When a Ni-for-Zn substitution in chalcopyrite-type ZnSiP₂ (on 1 of 8 sublattice sites) is calculated with PBEsol+SOC (remark: doubtful: the moment doesn't fit the electron count, so bands are partly filled on this k-mesh), the calculated max. energy gap near EF is 0.740 eV and the calculated E_LUMO − E_HOMO is 0.000 eV. In experiments on undoped ZnSiP2 (chalcopyrite, I-42d), the band gap is 2.05 eV (single crystal, 298 K, approximate value).

We ran HSE06+D3(BJ) on PdPS [Pbcn] and found that its calculated max. energy gap near EF is 1.763 eV and its calculated E_LUMO − E_HOMO is 1.763 eV. Measurements on it find an optical gap of 1.38 eV (single crystal, 298 K, optical transmission).

We ran r2SCAN0 on a Ti-for-Sn substitution in Sr₂SnO₄ [P4₂/ncm] (on 1 of 4 sublattice sites) and found that its calculated max. energy gap near EF is 6.092 eV and its calculated E_LUMO − E_HOMO is 6.092 eV. When undoped Sr2SnO4 (Cmce) is measured, the optical gap is 4.6 eV (roughly, at an unstated temperature, by optical absorption).

We ran DFT-PBEsol on a P-for-N substitution (6-fold site) in Sr₂BN₂F [Pnma] (on 1 of 16 sublattice sites) and found that its calculated max. energy gap near EF is 2.428 eV and its calculated E_LUMO − E_HOMO is 2.428 eV.